DFT results

Task: estimate the HSE result for the neutral point defect As_In (site 3 of 5) in orthorhombic In7AlAs8 [Pmm2] (32-atom supercell).
Answer: computed gap between filled and empty levels 0.000 eV

Task: estimate the r²SCAN result for CaFeGe2O6 [C2/c].
Answer: lattice constant a 10.28 Å, lattice constant b 8.897 Å, lattice constant c 5.383 Å, density 4.669 g/cm³, mean distance to the nearest neighbour 1.841 Å and β of the conventional cell 103.1 °
In experiments on CaFeGe2O6 (C2/c), a = 10.178, b = 9.055, c = 5.432 Å (295 K, neutron powder diffraction, on the paper's own axes).

Q: What does GGA-PBEsol give for the point defect Cd_Cr in monoclinic MnCrF5 [C2/c] (16.7% Cd substitution)?
A: The net spin moment of the cell is 44 μB and the largest spin moment on one atom is 4.116 μB.

Task: estimate the GGA-PBEsol result for the (100) surface plane of monoclinic CsCo3O6 [C2/m] (9.4 Å thick layer).
Answer: density of states within about 0.2 eV of the Fermi level 0.578 states/eV per atom, spin polarisation near the Fermi level -37.02 % and largest spin moment on one atom 0.655 μB

Q: What does r²SCAN give for monoclinic CaMgLa4Se5S [Pm]?
A: The volume is 26.4 Å³/atom.

Task: estimate the HSE06+D3 result for monoclinic In3GaAl2Te6 [Cm].
Answer: energy of mixing from Ga2AlTe3 and In2AlTe3 in the C2/m structure 8.806 meV/atom

Q: What does r²SCAN give for the point defect O_N (site 5 of 5) in rhombohedral In4GaN5 [R3m] (1 out of 15)?
A: The lattice constant a is 3.468 Å, the lattice constant c is 42.74 Å, the mean distance from the doped site to its 4 nearest neighbours is 2.153 Å and the change in volume per atom is 0.529 %.

Task: estimate the r²SCAN result for the neutral point defect V_Al (site 1 of 2) in monoclinic AlB2N3 [Pm] (supercell size: 48 atoms, reference: pure elements) (remark: doubtful).
Answer: formation energy 7.17 eV

Task: estimate the r²SCAN result for tetragonal Ti3FeCoZn [I4/mmm] (remark: doubtful).
Answer: density 6.387 g/cm³, mean distance to the nearest neighbour 2.598 Å, lattice constant a 4.292 Å, lattice constant c 18.27 Å, mean distance from Fe to its 8 nearest neighbours 2.594 Å and mean distance from Co to its 8 nearest neighbours 2.594 Å

Task: estimate the GGA-PBEsol result for orthorhombic Mg2LaPrPt2In6 [Pmm2].
Answer: net magnetic moment 0.20 μB/atom

Q: What does HSE give for monoclinic Mn2Ag2AsS6 [C2/m] (remark: not the ground state; doubtful: it includes the strain energy of another functional's geometry)?
A: The formation energy is -0.25 eV/atom.

Q: What does HLE17 give for the point defect Se_Cl in cubic potassium hexachloromanganate(IV) [Fm-3m] (1 out of 24) (remark: doubtful: the moment doesn't fit the electron count, so bands are partly filled on this k-mesh)?
A: The net spin moment of the cell is 14.04 μB and the largest spin moment on one atom is 3.518 μB.

Task: estimate the GGA-PBEsol result for triclinic La3AuS6 [P-1].
Answer: mean electron effective mass 1.45 m_e

Task: estimate the r²SCAN result for the point defect As_Te (next to 3 Ta) in trigonal TaW3Se6Te2 [P3m1] (1 out of 6).
Answer: density of states within about 0.4 eV of the Fermi level 0.242 states/eV per atom

Q: What does PBEsol+DMFT give for Mn substituting for Al (next to 9 Al and 3 Mo) in MoAl5 [C2/c] (1 in 30)?
A: The largest lasting moment of a d shell in the paramagnet is 3.192 μB and the largest instantaneous moment of a d shell is 3.399 μB.

Task: estimate the HSE result for the (110) surface of MgHfZrZn [P4mm] (8.7 Å film).
Answer: computed band gap 0.00 eV

Q: What does PBEsol+DMFT give for the point defect Ni_Rh in cubic CrFe4Rh [F-43m] (1 out of 4)?
A: The largest lasting moment of a d shell in the paramagnet is 1.323 μB and the largest instantaneous moment of a d shell is 2.595 μB.

Task: estimate the HSE result for the point defect Ru_Y (17-fold site) in tetragonal YSi3 [I4/mmm] (1 out of 8).
Answer: density of states within about 0.4 eV of the Fermi level 0.296 states/eV per atom

Q: What does GGA-PBEsol give for a (010) film of Y3FeAg (about 8 Å thick (on the ordered crystal's own axes), with Cu for the outermost Ag)?
A: The net magnetic moment is 0.03 μB/atom.

Q: What does r²SCAN give for the (110) surface of Ca2RuRhO6 [C2/m] (5.9 Å film)?
A: The computed band gap is 0.00 eV.

Task: estimate the MEAM (force field) result for TiPd7 [I4/mmm] (remark: without LO-TO splitting).
Answer: highest zone-center phonon frequency 253 cm-1

Q: What does DFT-LDA give for orthorhombic CsTl4I5 [Immm]?
A: The mean electron effective mass is 0.46 m_e.

Task: estimate the r²SCAN result for the (101) surface plane of tetragonal Zr3Fe2Au [P4/mmm] (5.9 Å thick layer).
Answer: computed band gap 0.00 eV

Q: What does r2SCAN+SOC give for the (110) surface plane of tetragonal NbIr4Al5 [P4/mmm] (6.3 Å thick layer) (remark: doubtful: it includes the strain energy of another functional's geometry)?
A: The surface energy is 2.17 J/m2.